First-principles data

With r2SCAN meta-GGA, we obtain for YSn3 [Fm-3m] (remark: without LO-TO splitting) a highest zone-center phonon of 100 cm⁻¹. With vdW-DF-cx, we obtain for intermetallic MgAg2Cd [Fm-3m, no. 225] a density of states within about 0.2 eV of the Fermi level of 0.261 states/eV per atom and a mean Fermi velocity of 13.79 10⁵ m/s. With DFT (PBE), we obtain for MgZnSe2 (magnesium zinc selenide) [P-4m2, no. 115] (ε_biax = +1% in the (100) plane, all other strains zero) a mean distance to the nearest neighbour of 2.536 Å, a shortest distance from Se to its first shell of neighbours of 2.514 Å and a longest distance from Se to its first shell of neighbours of 2.601 Å. With DFT (PBE), we obtain for TiCrO3 [R32] a magnetic moment of 0.40 μB per atom. Calculations on Ti2Ir3Pt3B2 (titanium iridium platinum boride) [P4mm, no. 99] with r2SCAN meta-GGA yield a volume of 14.5 Å³ per atom. With r2SCAN meta-GGA, we obtain for BiAlO3 [P63/mmc] a hole mass (harmonic mean over directions) of 1.222 m_e. Calculations on intermetallic MnCo3 [P4/mmm, no. 123] (biaxially strained by -2% in the (001) plane) with revPBE yield a magnetic moment of 2.15 μB per atom. Experiment gives unstrained Co0.75Mn0.25 (alloy, Fm-3m) a saturation moment per atom of 0.5 μB (magnetisation). With DFT (PBEsol), we obtain for intermetallic Ni2Ga [P6_3/mmc, no. 194] a formation energy of -0.36 eV per atom. Calculations on intermetallic TiAgAl2 [Fm-3m, no. 225] with PET-OMat-S (machine-learned potential) yield a volume of 16.4 Å³ per atom. With DFT (PBEsol), we obtain for Mo (molybdenum) [Im-3m, no. 229] a density of states within about 0.2 eV of the Fermi level of 0.615 states/eV per atom, a mean Fermi velocity of 8.058 10⁵ m/s, a shear modulus (Hill average) of 126.5 GPa, a Young's modulus (Hill average) of 329.9 GPa, an elastic constant C11 of 496.7 GPa and an elastic constant C12 of 173.7 GPa. As measured, it has a shear modulus of 122 GPa (bcc), a Young's modulus of 329 GPa (wire), a C11 of 460 GPa (bcc) and a C12 of 172.4 GPa (bcc, single crystal, 298 K). With HSE03, we obtain for wurtzite AlN [P63mc] (+2% uniaxial strain along [0001]) a theoretical smallest direct gap of 5.284 eV. Experiment gives unstrained AlN (wurtzite, P63mc) a band gap of 6.28 eV (300 K). Calculations on Si3Sn [P-4m2] (+1.6% biaxial strain in the (001) plane) with GFN1-xTB (tight binding) (remark: without LO-TO splitting) yield a highest zone-center phonon of 442 cm⁻¹. Calculations on a 2D sheet of WMoO6 (tungsten molybdenum oxide) (under an in-plane biaxial strain of +0.8%) with DFT (PBEsol) yield a hole mass (harmonic mean over directions) of 1.199 m_e, an energy relative to the unstrained cell of 1.241 meV/atom and a mean in-plane stress, positive in tension of 1.591 N/m. With PET-OMAD-S (machine-learned potential), we obtain for TaP (tantalum phosphide) [I4_1md, no. 109] (+2.25% shear deformation between [100] and [001]) a lowest optical phonon at the zone centre (negative if imaginary) of 134.1 cm⁻¹. With GFN1-xTB (tight binding), we obtain for Ti4GeC3 [P-43m, no. 215] a volume of 15.0 Å³ per atom. With GLLB-SC, we obtain for PbSnO2 (lead tin oxide) [P4mm, no. 99] (+2% strain applied along the [001] axis) a hole mass (harmonic mean over directions) of 1.788 m_e.